Calculated properties

Formula & Space group & System & lab value & Theory & Remark & Result \\
\hline
FrRbCu$_2$Te$_2$(010) surface & #8 & 6.5 Å film & - & HSE06 & - & E$_{vac}$ − E$_{CBM}$ 2.2 eV \\
Ca$_8$BiSb$_5$ & #82 & - & - & r2SCAN & - & a-axis length 9.514 angstrom; lattice parameter c 9.479 angstrom \\
YZr$_3$C$_2$S$_2$ & #156 & Si replacing C (SiC) (next to 6 Zr), 1 in 8 & - & HSE06 & - & energy of substitution 1.9 eV \\
UIrSn & #189 & - & - & HSE06 & - & DOS near E$_F$ (about ±0.4 eV) 0.275 states/eV per atom; spin polarization near the Fermi level 32.62 %; maximum atom-resolved spin moment 1.995 Bohr magnetons \\
CuAgGeS3 & P1 & - & - & PBEsol & - & excess enthalpy over a mechanical mixture of Cc Cu$_2$GeS$_3$ and Cc Ag$_2$GeS$_3$ 6.588 meV atom⁻¹ \\
SmCoSi$_3$ & #42 & - & - & HSE06 & - & DOS near E$_F$ (about ±0.4 eV) 0.346 states/eV per atom; maximum atom-resolved spin moment 5.267 Bohr magnetons \\
MgZn$_2$WO$_6$ & #146 & neutral interstitial H atom (H$_{\mathrm{i}}$), 40-atom cell, from the pure elements & - & optB88-vdW & doubtful: it includes the strain energy of another functional's geometry & ΔE$_f$ 1.0 eV \\
NdP(001) surface & #225 & 8.7 Å film & - & r2SCAN & - & work function Φ 3.8 eV \\
ZnTe & #166 & two-dimensional (2D) nanosheet, 3 layers & ZnTe (F-43m): ionisation energy 5.79 eV & rSCAN & - & ionization potential 5.4 eV \\
Ti2Mo2Se7Te & Pm & - & - & rev-vdW-DF2 & - & formation energy per atom -0.7 eV per atom \\
CaRh$_2$GaSi & #107 & In replacing Ga (InGa), 1 in 5 & - & HSE06 & - & DOS near E$_F$ (about ±0.4 eV) 0.317 states/eV per atom \\
V$_2$FeS$_4$ & #12 & - & b = 3.276 Å (1.9 K, high-resolution powder neutron diffraction, on the paper's own axes) & r2SCAN & - & volumetric mass density 4.359 g/cc; nearest-neighbor distance averaged over all atoms 2.364 angstrom; a-axis length 12.75 angstrom; lattice parameter b 3.252 angstrom; lattice parameter c 5.828 angstrom; interaxial angle β in the conventional cell 115.6 deg \\